DFT results

An atomically thin sheet of ordered Sb₂S₁.₅Se₁.₅ in Pmn2₁ (2 layers) was studied in PBE0@PBE, where its calculated energy band gap equals 2.14 eV. In experiments on Sb2S1.5Se1.5 (alloy, Pnma), the band gap is 1.33 eV (nanostructure, optical absorption). Within GLLB-SC, ordered Sn₀.₅Ge₀.₅S in Pmc2₁ is found to have a calculated energy band gap of 1.47 eV. Within HSE06@PBE, O₂Si(100) surface in P2₁ (4.4 Å film) is found to have a calculated energy band gap of 7.41 eV. Measurements on bulk O2Si (phase not stated) find a band gap of 9.0 eV (300 K). The (10-10) surface of Cs5RbCl6 in P-3m1 (4.2 Å film) was studied in HSE06@PBE, where its calculated energy band gap equals 4.79 eV. As₄Ru(010) surface in P2₁/c (5.1 Å film) was studied in GGA-PBE, where its calculated energy band gap equals 0.00 eV. Al₂AsGaP₂(11-20) surface in P3m1 (5.9 Å film) was studied in SCAN, where its calculated energy band gap equals 0.66 eV. Within HSE06@PBE, ordered AlP₀.₅As₀.₅(11-20) surface in P3m1 (5.9 Å film) is found to have a calculated energy band gap of 1.80 eV. ZrTaC2 in P4/mmm was studied in WC, where its calculated energy band gap equals 0.00 eV. zinc-blende Si₀.₅Ge₀.₅(110) surface (21.5 Å film, hydrogen-capped) was studied in LAK, where its calculated energy band gap equals 1.32 eV. Experiment gives Si0.5Ge0.5 (alloy, amorphous) an optical gap of 1.43 eV (film, hydrogenated a-Si,Ge:H, about 50 at.% Ge, magnetron sputtered, Tauc plot). 1T-HfS₂ was studied in HSE, where its calculated energy band gap equals 1.61 eV. As measured, HfS2 (P-3m1) has a band gap of 1.96 eV (n-type). An atomically thin sheet of BiS₃Sb in R3m (3 layers) was studied in HSE06@PBE, where its calculated energy band gap equals 0.96 eV. ordered Zr₀.₅Ti₀.₅N(001) surface in Pmmn (12.4 Å film) was studied in WC, where its calculated energy band gap equals 0.00 eV. ordered K₄Sb₂.₅P₀.₅ in Cm was studied in GGA-PBE, where its calculated energy band gap equals 0.00 eV. Within LDA, ordered BaHf₀.₂₅Ti₀.₂₅Zr₀.₅O₃ in I4/mmm is found to have a calculated energy band gap of 2.36 eV. AlIn₂NP₂ in P3m1 was studied in LDA, where its calculated energy band gap equals 0.00 eV. AlGaO₃(10-11) surface in R-3 (12.1 Å film) was studied in HSE06@PBE, where its calculated energy band gap equals 4.54 eV. Measurements on AlGaO3 (alloy, R-3c) find a band gap of 6.45 eV (film, XPS energy-loss onset).